Simulation summary

Mg2MnWN4 in I4/mmm was studied in DFT-r2SCAN, where its largest atom-resolved magnetic moment equals 3.67 μ_B, its net magnetization equals 0.00 T, its absolute DOS spin polarization at EF equals 0.00 % and its min(E_non-FM) − EFM equals -10 meV per magnetic atom.
Cu2VO5 in P-1 was studied in DFT-r2SCAN, where its largest atom-resolved magnetic moment equals 0.95 μ_B, its net magnetization equals 0.26 T and its min(E_non-FM) − EFM equals -16 meV per magnetic atom.
Within DFT-r2SCAN, VPdGe in Pnma is found to have a largest atom-resolved magnetic moment of 2.10 μ_B, a net magnetization of 0.00 T, an absolute DOS spin polarization at EF of 0.00 % and a min(E_non-FM) − EFM of -174 meV per magnetic atom.
Mn4Ni3Cu8Au in Amm2 was studied in DFT-r2SCAN, where its largest atom-resolved magnetic moment equals 3.84 μ_B, its net magnetization equals 0.00 T, its absolute DOS spin polarization at EF equals 0.00 % and its min(E_non-FM) − EFM equals -47 meV per magnetic atom.
Within r2SCAN+U, iron oxyfluoride in Pnma is found to have a largest atom-resolved magnetic moment of 3.86 μ_B, a net magnetization of 0.00 T and a min(E_non-FM) − EFM of -215.9 meV per magnetic atom. Experiment gives FeOF (tetragonal, P42/mnm) an ordered moment of 4.8 μB (for Fe, neutron diffraction).
Ca2WAl in Pmma was studied in DFT-r2SCAN (remark: the magnetic order is undecided), where its largest atom-resolved magnetic moment equals 0.03 μ_B, its net magnetization equals 0.01 T and its absolute DOS spin polarization at EF equals 5 %.
Within DFT-r2SCAN, MnIr4Ge in P-3m1 is found to have a largest atom-resolved magnetic moment of 3.53 μ_B, a net magnetization of 0.00 T, an absolute DOS spin polarization at EF of 0.00 % and a min(E_non-FM) − EFM of -191 meV per magnetic atom.
Within r2SCAN+U, MnAlZrO5 in P4mm (remark: the magnetic order is undecided) is found to have a largest atom-resolved magnetic moment of 3.96 μ_B, a net magnetization of 0.45 T, an absolute DOS spin polarization at EF of 100 % and a min(E_non-FM) − EFM of 0.0 meV per magnetic atom.
TiNbNi2 in Pm was studied in DFT-r2SCAN, where its largest atom-resolved magnetic moment equals 0.57 μ_B, its absolute DOS spin polarization at EF equals 1 % and its min(E_non-FM) − EFM equals -7 meV per magnetic atom.
Cu2PdGeO5 in P-1 was studied in r2SCAN+U, where its largest atom-resolved magnetic moment equals 0.66 μ_B, its net magnetization equals 0.00 T and its min(E_non-FM) − EFM equals -24 meV per magnetic atom.
YCoMnO5 in Pbam was studied in r2SCAN+U, where its largest atom-resolved magnetic moment equals 3.21 μ_B and its min(E_non-FM) − EFM equals -10 meV per magnetic atom.
Within DFT-r2SCAN, Ta2Os3IrAl2 in Pn-3m is found to have a largest atom-resolved magnetic moment of 0.44 μ_B, a net magnetization of 0.07 T, an absolute DOS spin polarization at EF of 51 % and a min(E_non-FM) − EFM of 9 meV per magnetic atom.
Within r2SCAN+rVV10, MnCo2As2 in P4mm is found to have a largest atom-resolved magnetic moment of 3.69 μ_B, a net magnetization of 0.55 T, an absolute DOS spin polarization at EF of 33 % and a min(E_non-FM) − EFM of 35.4 meV per magnetic atom.
Within DFT-r2SCAN, Cr2GeB in P63/mmc is found to have a largest atom-resolved magnetic moment of 1.31 μ_B, a net magnetization of 0.00 T, an absolute DOS spin polarization at EF of 0.00 % and a min(E_non-FM) − EFM of -93 meV per magnetic atom.
Within DFT-r2SCAN, MnNiAl2 in P4/mmm is found to have a largest atom-resolved magnetic moment of 3.00 μ_B, a net magnetization of 0.65 T, an absolute DOS spin polarization at EF of 7 % and a min(E_non-FM) − EFM of 12 meV per magnetic atom. As measured, Ni0.5Mn0.5Al (alloy, Pm-3m) has a saturation moment per atom of 0.385 μB (4 K, vibrating sample magnetometry).
Within r2SCAN+U, LaMnRhO4 in P2_1 is found to have a largest atom-resolved magnetic moment of 4.14 μ_B, a net magnetization of 0.00 T and a min(E_non-FM) − EFM of -75 meV per magnetic atom.
NiTi3N4 in P2_1/m was studied in DFT-r2SCAN (remark: the magnetic order is undecided), where its largest atom-resolved magnetic moment equals 0.77 μ_B, its net magnetization equals 0.00 T, its absolute DOS spin polarization at EF equals 0.00 % and its min(E_non-FM) − EFM equals -2.3 meV per magnetic atom.
NiTiMoO6 in P21/c was studied in r2SCAN+U (remark: the magnetic order is undecided), where its largest atom-resolved magnetic moment equals 1.68 μ_B, its net magnetization equals 0.24 T and its min(E_non-FM) − EFM equals -1 meV per magnetic atom.
MnCrF7 in Cccm was studied in r2SCAN+U+rVV10, where its largest atom-resolved magnetic moment equals 3.32 μ_B, its net magnetization equals 0.53 T and its min(E_non-FM) − EFM equals 2 meV per magnetic atom.
Mn3Fe9O16 in P2 was studied in r2SCAN+U, where its largest atom-resolved magnetic moment equals 4.12 μ_B, its net magnetization equals 0.73 T and its min(E_non-FM) − EFM equals -251 meV per magnetic atom.
TiV2O6 in P4_2/mnm was studied in r2SCAN+U, where its largest atom-resolved magnetic moment equals 0.83 μ_B, its net magnetization equals 0.26 T and its min(E_non-FM) − EFM equals 5 meV per magnetic atom.
Fe2NbSb in P2_1/c was studied in r2SCAN+rVV10, where its largest atom-resolved magnetic moment equals 2.85 μ_B, its net magnetization equals 0.00 T, its absolute DOS spin polarization at EF equals 0.00 % and its min(E_non-FM) − EFM equals -76 meV per magnetic atom.
NiPt in Pmma was studied in DFT-r2SCAN, where its largest atom-resolved magnetic moment equals 1.00 μ_B, its net magnetization equals 0.60 T, its absolute DOS spin polarization at EF equals 65 % and its min(E_non-FM) − EFM equals 43 meV per magnetic atom. Experiment gives Ni0.5Pt0.5 (alloy, Fm-3m) an ordered moment of 0.28 μB (for Ni, magnetic diffuse neutron scattering) and a saturation moment per atom of 0.22 μB (average moment per atom).
SnNbF6 in P2_1/c was studied in r2SCAN+rVV10, where its largest atom-resolved magnetic moment equals 0.45 μ_B, its net magnetization equals 0.00 T and its min(E_non-FM) − EFM equals -2 meV per magnetic atom.
V2MoO6 in P4_2/mnm was studied in r2SCANh, where its largest atom-resolved magnetic moment equals 1.44 μ_B, its net magnetization equals 0.00 T and its min(E_non-FM) − EFM equals -25 meV per magnetic atom.
Within DFT-r2SCAN, CaNi5H7 in P6_3mc (remark: the magnetic order is undecided) is found to have a largest atom-resolved magnetic moment of 0.18 μ_B, a net magnetization of 0.02 T, an absolute DOS spin polarization at EF of 8 % and a min(E_non-FM) − EFM of 1 meV per magnetic atom.
Within r2SCAN+rVV10, ZrNb2O5 in R-3 (remark: the magnetic order is undecided) is found to have a largest atom-resolved magnetic moment of 0.14 μ_B and a net magnetization of 0.02 T.
Ni(BF4)F2 in P-1 was studied in r2SCAN+U (remark: the magnetic order is undecided), where its largest atom-resolved magnetic moment equals 1.05 μ_B, its net magnetization equals 0.12 T and its min(E_non-FM) − EFM equals 0.0 meV per magnetic atom.
TiCrMnC in P4/nmm was studied in DFT-r2SCAN, where its largest atom-resolved magnetic moment equals 3.31 μ_B, its net magnetization equals 0.00 T and its absolute DOS spin polarization at EF equals 0.00 %.
Within DFT-r2SCAN, SrCaCoN2 in C2/m is found to have a largest atom-resolved magnetic moment of 1.63 μ_B, a net magnetization of 0.00 T and a min(E_non-FM) − EFM of -177 meV per magnetic atom.
Within r2SCAN+U, nickel ferrite in Pmma is found to have a largest atom-resolved magnetic moment of 3.87 μ_B, a net magnetization of 0.00 T and a min(E_non-FM) − EFM of -199.9 meV per magnetic atom. Experiment gives NiFe2O4 (inverse spinel, Fd-3m) an ordered moment of 4.86 μB (for Fe, tetrahedral A site, neutron diffraction). Experiment gives NiFe2O4 (spinel, Fd-3m) a saturation magnetisation of 0.34 T (298 K).
Mn2CoSi3 in P3 was studied in DFT-r2SCAN (remark: the magnetic order is undecided), where its largest atom-resolved magnetic moment equals 2.42 μ_B and its min(E_non-FM) − EFM equals 4 meV per magnetic atom.